Compound, Space group, Case, Theory, Remark, Result, observed
intermetallic Co2Pt2Ni3, C2/m, -, DFT (r2SCAN), -, cell length a 8.091 Å; lattice constant b 3.655 Å; unit-cell parameter c 5.832 Å, -
Au3Sn3Bi, R-3, "(0001) surface, 12.1 Å film", r2SCAN+SOC, -, DOS near EF (about ±0.2 eV) 0.495 states/eV per atom, -
montroydite (HgO), Pnma, -, r2SCAN+rVV10, -, calculated width of the largest electronic gap close to EF 1.501 eV; calculated occupied-unoccupied gap 1.501 eV, band gap 2.2 eV (at an unstated temperature)
zirconium sulfide ZrS3, P21/m, "Zr-site Ag (Ag_{Zr}), 12.5% Ag doping", DFT (LDA), "doubtful: the moment doesn't fit the electron count, so bands are partly filled on this k-mesh", total spin moment per cell 0.774 μ_B; highest spin magnetic moment among all atomic sites 0.127 μ_B, -
intermetallic Fe4Pt5Ni, P4/mmm, -, MS-PBEl, -, DOS near EF (about ±0.4 eV) 0.757 states/eV per atom; spin polarization around the Fermi energy -50.83 %; highest spin magnetic moment among all atomic sites 3.175 μ_B, -
intermetallic TiPtNiZn, I-4m2, "neutral Zn vacancy (V_{Zn}), supercell of 32 atoms", DFT (r2SCAN), "doubtful: the average over energy may be far from the value at the Fermi level itself, and can even change the other way", DOS near EF (about ±0.4 eV) 0.457 states/eV per atom, -
cotunnite-type CaF2, -, -, AM05, -, calculated width of the largest electronic gap close to EF 7.629 eV; calculated occupied-unoccupied gap 7.629 eV, CaF2 (Fm-3m): band gap 12.6 eV
ZrPt3Al2, P63/mmc, -, DFT (PBEsol), -, DOS near EF (about ±0.4 eV) 0.412 states/eV per atom, -
Sr2CuZn2Sb3, P63/mmc, "Hg substituting for Cu, 1 in 6", DFT (PBEsol), -, calculated occupied-unoccupied gap 0.000 eV, -
intermetallic Cr2Co, I4/mmm, "neutral Cr vacancy (V_{Cr}), supercell of 27 atoms", DFT (r2SCAN), -, DOS near EF (about ±0.4 eV) 0.951 states/eV per atom, -
Ag2CuInS4, I-4, "(100) surface, 11.2 Å film", DFT (LDA), -, calculated Eg 0.00 eV, -
magnesium zirconium tantalum oxide MgZrTa2O8, P2, -, DFT (LDA), -, calculated width of the largest electronic gap close to EF 3.761 eV; calculated occupied-unoccupied gap 3.761 eV, -
(010)-oriented intermetallic AgSn5 surface, Cmmm, 22.0 Å slab, DFT (r2SCAN), -, vacuum work function 4.24 eV, -
(10-11)-oriented intermetallic Ir2PdSn4 surface, R-3m, 10.8 Å slab, DFT (r2SCAN), -, DOS near EF (about ±0.2 eV) 0.537 states/eV per atom, -
SiBiTe3, -, two-dimensional crystal, hybrid DFT (HSE06), -, electron affinity (EA) 3.76 eV, -
(100)-oriented intermetallic SrZnGa surface, Imm2, 4.6 Å slab, hybrid DFT (HSE06), doubtful: it includes the strain energy of another functional's geometry, γ_surf 0.79 J m⁻², -
Rb2PdF3Br, Amm2, "neutral Rb vacancy, 28-atom cell", DFT (PBEsol), -, total spin moment per cell 1 μ_B; highest spin magnetic moment among all atomic sites 0.153 μ_B, -
Ga5Al3As7Sb, Pm, "In substituting for Al (site 1 of 3), 1 in 6", PBEsol+D3(BJ), doubtful: it includes the strain energy of another functional's geometry, substitution energy E_sub 0.53 eV, -
(100)-oriented α-YSF surface, P4/nmm, 14.9 Å slab, DFT (PBEsol), -, electron affinity (EA) 4.01 eV, -
ruthenium zinc tin germanide Ru4Zn2SnGe, P4/mmm, -, DFT (PBEsol), -, DOS near EF (about ±0.4 eV) 0.907 states/eV per atom, -
intermetallic V2RuIrRh8, C2/m, -, DFT (PBEsol), -, bulk modulus K 295 GPa, -
ZrSnS3Se, Cm, "neutral S vacancy (V_{S}) (site 3 of 3), 36 atoms per supercell, pure elements as reference", r2SCAN+D3(BJ), -, energy of formation 1.66 eV, -
CuBi3O6, P2/m, "(110) surface, 6.3 Å film", HSEsol, -, calculated minimum direct energy gap 1.924 eV, -
intermetallic RuRh4Pt4, -, "(100)-oriented film, ~8 Å thick, indexed on the ordered crystal's axes", DFT (PBEsol), -, vacuum work function 4.93 eV, -